compound  space group  case  functional  cell volume per atom [Å^3/atom]  experiment
VAlSe4  I-4  -  DFT (PBEsol)  25.1  -
α-NaS  P-62m  -3% axial strain in the [1-100] direction  DFT (PBE)  22.5  unstrained NaS (R-3m): volume = 26.23 Å³/atom (diffraction)